First-principles data

Q: What does hybrid DFT (HSE06) give for silver aluminum selenide (AgAlSe2) [P3m1]?
A: The computed band gap is 1.89 eV.
Experiment gives AgAlSe2 (I-42d) a band gap of 2.55 eV.

Q: What does HSE06+D3 give for C4H8CuN2O4 [P21/c] (at 2 GPa)?
A: The computed band gap is 3.99 eV.